GGA-PBE gives HfMoCN in P3m1, trigonal ([11-20], [0001] shear strain component = +6.75%) an average nearest-neighbor distance ⟨d_NN⟩ of 2.151 Å, a distance from nitrogen to the closest atom in its first coordination shell of 2.155 Å and a longest N bond length in the first coordination shell of 2.416 Å.
r²SCAN predicts that Hf3ZrO8 in Cmmm has a minimum optical phonon frequency ω_min at the Γ point (imaginary modes negative) of -229.8 cm^-1.
HSE06@PBE gives Li2CdSiS4 in I-4, tetragonal a calculated electronic band gap of 4.16 eV. In the lab, Li2CdSiS4 (Pmn21) shows a band gap of 3.76 eV.
GGA-PBE gives ZrSn3O8 in P2, monoclinic (cell parameters taken from Sn3GeO8) (remark: doubtful) a hole effective mass m_h* harmonically averaged over directions of 2.990 mₑ.
SCAN predicts that Zr2WHfSi4 in Pm, monoclinic has a formation energy from the elements of -0.59 eV/atom.
HSE06@PBE gives InGaS2 in R3m a calculated electronic band gap of 1.64 eV.
rigid-ion Morse (force field) predicts that BaCaZr2O6 in Cmmm has an E − E(Imm2) of 15.24 meV/atom.
GGA-PBE predicts that KLaSn2O6 in Amm2, orthorhombic (+2% (010) biaxial strain) has an a of 8.432 Å, a b-axis lattice constant of 5.724 Å, a lattice constant c of 5.911 Å, a mass density of 5.953 g/cm3, an average nearest-neighbor distance ⟨d_NN⟩ of 2.215 Å and a distance from potassium to the closest atom in its first coordination shell of 2.862 Å.